First-principles data

Calculations on Al2B6N5P3 (P3m1) (+2% uniaxial strain along [1-100]) with HSE06 yield an onset of strong absorption (10 per μm) of 4.283 eV, a reflectance at 589 nm of 19.60 %, a refractive index at 589 nm of 2.589, an extinction coefficient at 589 nm of 0.011, a refractive index at 193 nm of 3.268 and an extinction coefficient at 193 nm of 1.062.
Calculations on Al4Si3GeO14 (R-3m) (on the lattice of Sc4Si3GeO14) with r2SCAN yield an onset of strong absorption (10 per μm) of 4.476 eV, a reflectance at 589 nm of 10.13 %, a refractive index at 589 nm of 1.934, an extinction coefficient at 589 nm of 0.000, a refractive index at 193 nm of 2.087 and an extinction coefficient at 193 nm of 0.284.
Calculations on AgAlO2 (Pna21) (+1% uniaxial strain along [010]) with PBEsol yield an onset of strong absorption (10 per μm) of 3.472 eV, a reflectance at 589 nm of 13.47 %, a refractive index at 589 nm of 2.140, an extinction coefficient at 589 nm of 0.182, a refractive index at 193 nm of 2.021 and an extinction coefficient at 193 nm of 0.889.
With HSE06+D3(BJ), we obtain for AlGa3Se3S (P3m1, #156) (at 3 GPa) an onset of strong absorption (10 per μm) of 3.602 eV, a reflectance at 589 nm of 22.76 %, a refractive index at 589 nm of 2.825, an extinction coefficient at 589 nm of 0.000, a refractive index at 193 nm of 2.518 and an extinction coefficient at 193 nm of 2.446.
Calculations on ReTaTe4 (Pmmn, #59) with TASK yield an onset of strong absorption (10 per μm) of 1.167 eV, a reflectance at 589 nm of 38.67 %, a refractive index at 589 nm of 4.126, an extinction coefficient at 589 nm of 0.797, a refractive index at 193 nm of 1.675 and an extinction coefficient at 193 nm of 2.261.
With GW (G0W0@HSE06), we obtain for CuAl3In2Se8 (P-4) (remark: doubtful: the result may have an error that comes from the set-up or the analysis) an onset of strong absorption (10 per μm) of 3.199 eV.
With r2SCANh, we obtain for MgCd3S3Se (Amm2, #38) an onset of strong absorption (10 per μm) of 3.561 eV, a reflectance at 589 nm of 17.97 %, a refractive index at 589 nm of 2.472, an extinction coefficient at 589 nm of 0.001, a refractive index at 193 nm of 2.940 and an extinction coefficient at 193 nm of 1.595.
Calculations on CdPb3Se4 (Amm2, #38) with TASK yield an onset of strong absorption (10 per μm) of 2.368 eV, a reflectance at 589 nm of 35.33 %, a refractive index at 589 nm of 3.928, a refractive index at 193 nm of 1.139 and an extinction coefficient at 193 nm of 1.938.
Calculations on lead(II) telluride (P63/mmc, #194) (+2% strain along [0001], no Poisson relaxation) with r2SCAN yield an onset of strong absorption (10 per μm) of 1.761 eV, a reflectance at 589 nm of 59.26 %, a refractive index at 589 nm of 6.168, an extinction coefficient at 589 nm of 3.029, a refractive index at 193 nm of 0.570 and an extinction coefficient at 193 nm of 1.909. Measurements on unstrained PbTe (Fm-3m) find a refractive index of 5.5 (at 10600 nm, 298 K).
Calculations on In2Al3AuSe8 (P-4, #81) with HSE06 yield an onset of strong absorption (10 per μm) of 3.230 eV, a reflectance at 589 nm of 20.92 %, a refractive index at 589 nm of 2.674, an extinction coefficient at 589 nm of 0.163, a refractive index at 193 nm of 2.510 and an extinction coefficient at 193 nm of 1.612.
Calculations on NbTaCs6Te8 (P-43m, #215) with PBEsol yield an onset of strong absorption (10 per μm) of 1.821 eV, a reflectance at 589 nm of 25.30 %, a refractive index at 589 nm of 2.844, an extinction coefficient at 589 nm of 0.671, a refractive index at 193 nm of 1.598 and an extinction coefficient at 193 nm of 1.358.
With HSE06, we obtain for Na2Se5 (C2/m, #12) (+1.5% [001]/[010] shear strain) an onset of strong absorption (10 per μm) of 2.008 eV, a reflectance at 589 nm of 34.95 %, a refractive index at 589 nm of 3.795, an extinction coefficient at 589 nm of 0.585, a refractive index at 193 nm of 1.464 and an extinction coefficient at 193 nm of 1.485.
Calculations on BiSr2SbO6 (R-3, #148) (constrained to the Ca2BiSbO6 lattice) with B3PW91 yield an onset of strong absorption (10 per μm) of 4.640 eV, a reflectance at 589 nm of 12.24 %, a refractive index at 589 nm of 2.076, an extinction coefficient at 589 nm of 0.000, a refractive index at 193 nm of 2.545 and an extinction coefficient at 193 nm of 0.809.
Calculations on AlAsSiS (P3m1, #156) with RS-DDH yield an onset of strong absorption (10 per μm) of 3.256 eV, a reflectance at 589 nm of 23.95 %, a refractive index at 589 nm of 2.917, an extinction coefficient at 589 nm of 0.000, a refractive index at 193 nm of 2.244 and an extinction coefficient at 193 nm of 1.998.
With evGW0@r2SCAN, we obtain for CdAgCsTe2 (I-4m2, #119) an onset of strong absorption (10 per μm) of 3.407 eV, a reflectance at 589 nm of 21.34 %, a refractive index at 589 nm of 2.717, an extinction coefficient at 589 nm of 0.009, a refractive index at 193 nm of 1.923 and an extinction coefficient at 193 nm of 2.180.
Calculations on chromium disilicide (Fddd, #70) with HSE06 yield an onset of strong absorption (10 per μm) of 1.433 eV, a reflectance at 589 nm of 41.63 %, a refractive index at 589 nm of 4.455, an extinction coefficient at 589 nm of 0.880, a refractive index at 193 nm of 3.247 and an extinction coefficient at 193 nm of 3.524. In the lab, CrSi2 (P6222) shows a refractive index of 5.3 (film, optical constants measured by Bost and Mahan).
With HSE06, we obtain for Mg2PbSnSe2Te2 (P3m1, #156) (biaxially strained by -2% in the (0001) plane) an onset of strong absorption (10 per μm) of 2.687 eV, a reflectance at 589 nm of 27.35 %, a refractive index at 589 nm of 3.192, an extinction coefficient at 589 nm of 0.005, a refractive index at 193 nm of 1.514 and an extinction coefficient at 193 nm of 1.685.
Calculations on Pb2ZrSnO6 (P4/mmm) with evGW0@r2SCAN yield an onset of strong absorption (10 per μm) of 4.268 eV, a reflectance at 589 nm of 17.61 %, a refractive index at 589 nm of 2.446, an extinction coefficient at 589 nm of 0.000, a refractive index at 193 nm of 2.840 and an extinction coefficient at 193 nm of 1.427.
Calculations on barium orthostannate (Fddd, #70) with HSE06 yield an onset of strong absorption (10 per μm) of 5.152 eV, a reflectance at 589 nm of 8.666 %, a refractive index at 589 nm of 1.834, an extinction coefficient at 589 nm of 0.000, a refractive index at 193 nm of 1.931 and an extinction coefficient at 193 nm of 0.645.
Calculations on GaInAg2O4 (P-31m, #162) with r2SCAN yield an onset of strong absorption (10 per μm) of 3.410 eV, a reflectance at 589 nm of 17.71 %, a refractive index at 589 nm of 2.453, an extinction coefficient at 589 nm of 0.006, a refractive index at 193 nm of 1.267 and an extinction coefficient at 193 nm of 0.828.
Calculations on Au4InGaAl2S8 (Amm2) with M06-HF yield an onset of strong absorption (10 per μm) of 6.729 eV, a reflectance at 589 nm of 12.25 %, a refractive index at 589 nm of 2.077, an extinction coefficient at 589 nm of 0.000, a refractive index at 193 nm of 2.529 and an extinction coefficient at 193 nm of 0.009.
With LC-ωPBE, we obtain for Ta2O5 (Pnma) an onset of strong absorption (10 per μm) of 10.22 eV, a reflectance at 589 nm of 7.483 %, a refractive index at 589 nm of 1.753, an extinction coefficient at 589 nm of 0.000, a refractive index at 193 nm of 1.875 and an extinction coefficient at 193 nm of 0.000. Experiment gives Ta2O5 (phase not stated) a refractive index of 2.27 (at 488 nm).
With HSE06, we obtain for SrCu2GeS4 (P3221) an onset of strong absorption (10 per μm) of 3.033 eV, a reflectance at 589 nm of 21.23 %, a refractive index at 589 nm of 2.709, an extinction coefficient at 589 nm of 0.000, a refractive index at 193 nm of 2.411 and an extinction coefficient at 193 nm of 1.266.
Calculations on orthorhombic GeS (Pnma) (+5.4% shear strain between [010] and [001]) with r2SCAN+rVV10 yield an onset of strong absorption (10 per μm) of 2.125 eV, a reflectance at 589 nm of 39.33 %, a refractive index at 589 nm of 4.321, a refractive index at 193 nm of 1.576 and an extinction coefficient at 193 nm of 2.751. Measurements on unstrained GeS (Pnma) find a refractive index of 3.48 (at 589 nm).
Calculations on MgB2GeO6 (R-3, #148) (at 2 GPa) with HSE06 yield an onset of strong absorption (10 per μm) of 8.043 eV, a reflectance at 589 nm of 6.717 %, a refractive index at 589 nm of 1.700, an extinction coefficient at 589 nm of 0.000, a refractive index at 193 nm of 1.882 and an extinction coefficient at 193 nm of 0.000.
With PBEsol, we obtain for MgCdAgInS4 (Cm) an onset of strong absorption (10 per μm) of 2.823 eV, a reflectance at 589 nm of 21.09 %, a refractive index at 589 nm of 2.668, an extinction coefficient at 589 nm of 0.264, a refractive index at 193 nm of 2.308 and an extinction coefficient at 193 nm of 1.647.
With PBEsol, we obtain for high-pressure clinoenstatite (MgSiO3) (C2/c) (+2% biaxial strain in the (100) plane, other dimensions held) an onset of strong absorption (10 per μm) of 6.171 eV, a reflectance at 589 nm of 7.461 %, a refractive index at 589 nm of 1.752, an extinction coefficient at 589 nm of 0.000, a refractive index at 193 nm of 2.032 and an extinction coefficient at 193 nm of 0.178. Measurements on unstrained MgSiO3 (clinoenstatite) find a refractive index of 1.654 (at 589 nm, single listed index).
With r2SCAN, we obtain for hafnium germanate (Cmmm, #65) an onset of strong absorption (10 per μm) of 5.626 eV, a reflectance at 589 nm of 12.58 %, a refractive index at 589 nm of 2.099, an extinction coefficient at 589 nm of 0.000 and an extinction coefficient at 193 nm of 0.763.
Calculations on CFN (I4mm, #107) (at 2 GPa) with DD-PBE0 yield an onset of strong absorption (10 per μm) of 11.54 eV, a reflectance at 589 nm of 3.331 %, a refractive index at 589 nm of 1.447, an extinction coefficient at 589 nm of 0.000, a refractive index at 193 nm of 1.519 and an extinction coefficient at 193 nm of 0.000.
Calculations on gamma-bismuth pyrostannate (+1% strain applied along the [110] axis) with M08-SO yield an onset of strong absorption (10 per μm) of 7.128 eV, a reflectance at 589 nm of 11.36 %, a refractive index at 589 nm of 2.017, an extinction coefficient at 589 nm of 0.000, a refractive index at 193 nm of 2.524 and an extinction coefficient at 193 nm of 0.000.
With DD-RSH-CAM, we obtain for Ca3Ga2O6 (I4/mmm) (+2% uniaxial strain along [100]) an onset of strong absorption (10 per μm) of 5.713 eV, a reflectance at 589 nm of 7.967 %, a refractive index at 589 nm of 1.786, an extinction coefficient at 589 nm of 0.000, a refractive index at 193 nm of 1.989 and an extinction coefficient at 193 nm of 0.133.
Calculations on AgLi2AsSeS3 (Cm, #8) with PBEsol yield an onset of strong absorption (10 per μm) of 1.622 eV, a refractive index at 589 nm of 2.355, a refractive index at 193 nm of 2.368 and an extinction coefficient at 193 nm of 1.847.